Calculated properties

With r2SCAN+rVV10, we obtain for monoclinic ordered Mg0.5Cd0.5SiAs2 (Pc) a magnetic moment of 0.0 μB per atom. Calculations on monoclinic Cs2Hg3I8 (Cm) with r2SCAN+rVV10 yield a formation energy of -0.8 eV per atom. Calculations on Y3C3SCl (C2/m) with r2SCAN+rVV10 yield a mean plasma frequency within the layers of 4.75 eV. Experiment gives Hf2Si (I4/mcm) a density of 11.7 g/cm³ (C16, X-ray density). With DFT (PBEsol), we obtain for tetragonal dihafnium silicide (I4/mcm) a density of 11.73 g/cm³ and a states at Fermi level of 0.43 per eV per atom. With PBEsol, harmonic, we obtain for tetragonal In2ScSn4Th (P4/mmm) (element: Sc) a lowest optical phonon at Γ (negative if imaginary) by PBEsol of 64 cm⁻¹, a highest phonon at Γ without the LO shift by PBEsol of 167 cm⁻¹, a lowest phonon among the waves that double the cell (negative if imaginary) by PBEsol of 33 cm⁻¹, a most imaginary phonon (negative, or 0 if there is none) by PBEsol of 0 cm⁻¹, a top of the phonon spectrum by PBEsol of 171 cm⁻¹ and a mean phonon frequency by PBEsol of 97 cm⁻¹. When ZnRh2O4 (Fd-3m) is measured, the band gap is 2.1 eV (normal spinel, approximate value, ligand-field gap). With HSE06 hybrid DFT, we obtain for zinc rhodium oxide spinel a computed least direct gap of 2.90 eV. Calculations on AlB2-type ytterbium diboride with the Hubbard-I limit (on PBEsol, with multiplets scaled to measurement) yield a f ion's valence in the Hubbard-I limit of 3 and an energy to bring an electron from the filled bands into the f shell, in the Hubbard-I limit of 1.6 eV. With r2SCAN meta-GGA, we obtain for CuTlGa3 (P4/nmm) a logarithmic mean energy of the phonons that couple in r2SCAN of 7.1 meV, a London penetration depth without defects in r2SCAN of 40 nm, a coherence length without defects in r2SCAN of 141 nm, a spread of the superconducting gap over the Fermi surface in r2SCAN of 31 % and a product of λ and the phonons' mean square energy in r2SCAN of 116 meV². Calculations on cubic AlGaLiRu (F-43m) with DFT (PBE) yield a density of 6.16 g/cm³, an energy above competing phases of 85 meV/atom, a cohesive energy of 4.01 eV/atom and a states at Fermi level of 0.40 per eV per atom. With DFT (PBEsol), we obtain for hexagonal LaPPd (P63/mmc) a phonon-limited resistivity at 300 K along the best direction of 40.36 μΩ cm, a ratio of the highest to the lowest resistivity by direction of 4.68, a phonon-limited resistivity at 77 K by Ziman's formula of 9.02 μΩ cm, a rise of the phonon-limited resistivity with temperature at 300 K of 0.36 % per K, a Drude lifetime of the electrons at 300 K of 22.1 fs and a plasma energy in PBEsol of 2.01 eV. Calculations on tetragonal AsBaCdSn (P4/nmm) with r2SCAN meta-GGA yield a density of 6.12 g/cm³, an energy above competing phases of 104 meV/atom, a cohesive energy of 2.97 eV/atom and a states at Fermi level of 0.28 per eV per atom. Calculations on trigonal CuH3Rh2 (P-3m1) with r2SCAN meta-GGA yield a density of 9.57 g/cm³, an energy above competing phases of 45 meV/atom, a cohesive energy of 3.60 eV/atom and a states at Fermi level of 0.42 per eV per atom. Calculations on orthorhombic BaBiPbSb (Pmmm) with r2SCAN+rVV10 yield a share of sunlight that a flat surface absorbs of 26 %, a plasmonic quality −ε1/ε2 at 532 nm of 1.14, a reflectance at 532 nm of 72 %, a transmittance of daylight through a film 10 nm thick of 26 % and a contrast of the reflectance between polarisations at 532 nm of 5 points. Calculations on RbPS2Cl2 (C2/c) with r2SCAN+rVV10 yield a volume of 28 Å³ per atom. With DFT (PBE), we obtain for tetragonal Rb2SnTe5 (I4/mcm) a density-of-states mass of the holes of 5.393 mₑ and a holes' distance to the next band at their edge of 0.06 eV. Calculations on Sr3(AsO4)2 (R-3m) with r2SCAN, averaged at 300 K yield a mean hole mass of 3.48 mₑ. Calculations on rhombohedral F6InTl (R-3) with G0W0@r2SCAN (with r2SCAN's spin-orbit coupling added) yield a computed least direct gap by G0W0 with spin-orbit coupling of 6.15 eV and a computed excess of the least direct gap over the band gap by G0W0 with spin-orbit coupling of 0.00 eV. With an independent-particle absorption spectrum (r2SCAN, shifted to HSE06's gap), we obtain for orthorhombic AuLiNa2Se2 (Ibam) an electronic permittivity by independent particles of 4.75, a Abbe number of 12.9, a spread of the onset of absorption between polarisations of 0.18 eV and a computed height of the onset of absorption above the band gap of 0.60 eV. With r2SCAN meta-GGA, we obtain for tetragonal BaRu2Sb2 (I4/mmm) a magnetic moment of 0.0 μB per atom. Calculations on ferroelectric lithium tantalate with r2SCAN meta-GGA yield a hydrostatic piezoelectric coefficient of 3.2 pC/N, a least principal strain coefficient in a field along the polar axis of -1.9 pC/N, a largest piezoelectric shear coefficient of 35.4 pC/N and a largest coupling of a shear thickness vibration of 26.7 %. In experiments on TaGe2 (P6222), the density is 11.392 g/cm³ (CrSi2 type, X-ray density). With r2SCAN+rVV10, we obtain for C40 tantalum digermanide a density of 11.36 g/cm³, an energy above competing phases of -12 meV/atom, a cohesive energy of 5.73 eV/atom and a states at Fermi level of 0.39 per eV per atom. With r2SCAN+rVV10, we obtain for tetragonal B2C2Lu (P4/mbm) a density of 7.63 g/cm³, an energy above competing phases of 27 meV/atom, a cohesive energy of 7.03 eV/atom and a states at Fermi level of 0.15 per eV per atom. Calculations on LiSrSb (Pnma) with HSE06+D3 yield a formation energy of -1.2 eV per atom. Calculations on tetragonal AgAsMn (P4/nmm) with r2SCAN+rVV10 yield a computed band gap of 0.5 eV. Calculations on tetragonal IPtSe (P42/mmc) with r2SCAN+rVV10 yield a volume of 27 Å³ per atom. Calculations on rhombohedral AlO6Sn2Ta (R3) (temperature: 300, carriers: holes, doping: 19) with AMSET in r2SCAN with spin-orbit coupling yield a mobility of holes at 300 K by AMSET of 54 cm²/(V s) and a Seebeck coefficient with 10¹⁹ holes per cm³ at 300 K by AMSET of 202 μV/K. With r2SCAN meta-GGA, we obtain for rhombohedral AgO2Y (R-3m) a hole mass in the heaviest direction of 2.52 mₑ, a holes' distance to the next band at their edge of 0.63 eV, an electrons' least distance to the next band, among the states near their edge of 3.14 eV, a holes' least distance to the next band, among the states near their edge of 0.53 eV, a distance from the electrons' edge to the other spin's of 0.00 eV and a distance from the holes' edge to the other spin's of 0.00 eV. With r2SCAN, of the electrons alone, at long wavelengths, we obtain for defect chalcopyrite cadmium gallium selenide a birefringence of 0.007 and a refractive index of 2.576. Calculations on monoclinic GeNa2Se4Zn (Pc) with HSE06 hybrid DFT yield a computed least direct gap of 2.65 eV. With DFT (PBEsol), we obtain for hexagonal AlNiTh (P-62m) a formation energy of -0.6 eV per atom. Calculations on orthorhombic gallium antimonate (Cmmm) with HSE06 hybrid DFT yield a volume of 11 Å³ per atom. Calculations on triclinic C2Cl2N2S2Ti (P-1) with r2SCAN+rVV10 (remark: without LO-TO splitting) yield a highest zone-center phonon of 2077 cm⁻¹.